## MnAl₆C₅ (space group P2/c)
DFT-r2SCAN results
shear modulus: 89 GPa
Young's modulus: 224 GPa

## Li₂Ag₄Te₃ (space group P3̄m1), gap: G0W0, wavelength: 248, period: 100, width: 30, height: 150
Meep, on r²SCAN+D4 with the gap of G0W0@r²SCAN results
wire-grid extinction ratio at 248 nm: 40.1 dB
wire-grid transmittance at 248 nm: 42 %

## Y₄Sb₃Te₅ (space group P4̄m2)
r²SCAN+rVV10 results
shear modulus: 37 GPa
Young's modulus: 94 GPa

## MgAl₆SnSb₈ (space group P4̄2m)
a learned potential, quasi-harmonic to first order, on a structure that the potential relaxed and DFT didn't results
thermal expansion along c at 300 K by a learned potential: 4.1 10⁻⁶/K

## TlCuHfSe3 (space group Cmcm), temperature: 600, carriers: electrons, doping: 19
phonons at Γ and the response to a field (r²SCAN+rVV10) results
static permittivity, as AMSET was given it: 38.9
polar phonon's effective energy: 17 meV

## K₆LiCoTa₄O₁₂F₆ (space group P3̄m1)
DFT-HSE06 results
calculated band gap: 4.17 eV

## AgCd₂InSb₄ (space group Pc)
DFT-r2SCAN results
shear modulus: 21 GPa
Young's modulus: 54 GPa

## ZnIrSbS₂ (space group Pca2₁), wavelength: 430, thickness: 500, diameter: 20, bias: 1.2, gap: HSE06, bands: semilocal
AMSET (on r²SCAN's bands) results
mobility of electrons in the photodiode: 86.8 cm²/(V s)
mobility of holes in the photodiode: 35.9 cm²/(V s)

## Al₄GeAs₃ (space group P4̄3m)
DFT-r2SCAN results
calculated band gap: 0.00 eV

## ordered In₀.₂₅Ga₀.₇₅S (space group P2₁/m), temperature: 300
Boltzmann equation in r²SCAN+rVV10 results
mean lattice thermal conductivity at 300 K by the Boltzmann equation in r2SCAN: 6.68 W/(m K)
lattice thermal conductivity in r2SCAN with dispersion forces at 300 K in the worst direction: 2.00 W/(m K)
ratio of the lattice thermal conductivity in r2SCAN with dispersion forces at 300 K in the best direction to that in the worst: 6.9
mean width of the phonons, as a share of their frequency, in r2SCAN with dispersion forces at 300 K: 0.8 %
share of the lattice thermal conductivity that is tunnelling between modes at 300 K by the Boltzmann equation in r2SCAN: 2.00 %

## Fe₁₃Si₃ (space group Pm3̄m)
DFT-r2SCAN results
density: 7.43 g/cm³
energy above competing phases: 17 meV/atom
cohesive energy: 4.82 eV/atom
states at Fermi level: 0.72 per eV per atom

## Zr3Ti5Re (space group P1), (120) surface
DFT-r2SCAN results
surface energy: 2.00 J/m2

## Mg₃As₂(101) slab (space group P4₂/nmc)
r²SCAN+rVV10 results
ionization energy: 4.34 eV

## BaAg3AuCd (space group P-6m2), spin-orbit: if heavy
the bands' velocities (r²SCAN, with PBEsol's spin-orbit correction) results
plasma energy in r2SCAN, with any correction for spin-orbit coupling: 5.31 eV

## YVO4 (space group I41/amd)
r²SCAN+rVV10 results
volume: 13.2 Å³/atom
lab value: volume = 13.28 Å³/atom (diffraction)

## AgNbO3 (space group R-3)
DFT-r2SCAN results
net magnetic moment: 0.00 μB/atom